| Crystal | Space group | System | Theory | Remark | Result | experiment |
|---|---|---|---|---|---|---|
| W2Ta3CN4 | P3m1, no. 156 | - | HSE06 hybrid DFT | - | atomic volume 10.5 Å3/atom | - |
| C10H22MnN4O16P4 | P-1 | - | r²SCAN+rVV10 | - | atomic volume 9.1 Å3/atom | volume = 9.59 Å³/atom (291 K, diffraction) |
| Pt2BaP | I4_1/amd, no. 141 | biaxially strained by +4.5% in the (110) plane, cell otherwise fixed | PET-OMat-S (machine-learned potential) | - | strain energy per atom 58.43 meV/atom; avg. in-plane stress (+ = tension) 6.990 GPa | - |
| SnBi2SrO6 | R3, no. 146 | biaxially strained by -2.4% in the (10-10) plane, cell otherwise fixed | HSE06 hybrid DFT | - | mean nearest-neighbor separation 2.142 Å; distance from bismuth to the closest atom in its first coordination shell 2.207 Å; longest Bi–neighbour distance in the first coordination sphere 2.590 Å | - |
| Pt5FeV2 | Cmmm, no. 65 | - | r2SCAN meta-GGA | doubtful | density of states within about 0.2 eV of the Fermi energy 0.608 states/eV per atom; spin polarization near the Fermi level -40.50 %; largest local spin magnetic moment μ_spin 3.183 μ_B | - |
| C10H4Br2N4S4 | P2_1/c, no. 14 | at 1 GPa | r²SCAN+D3(BJ) | without LO-TO splitting | highest phonon wavenumber at q = 0 (without LO–TO splitting) 3239 cm-1 | - |
| VHfAl2N4 | R3m, no. 160 | - | PET-OMat-S (machine-learned potential) | - | formation energy from the elements -1.26 eV/atom | - |
| RhMnZrGe | F-43m, no. 216 | cell parameters taken from TiMnRhGe | r2SCAN meta-GGA | - | calculated bandgap 0.49 eV | - |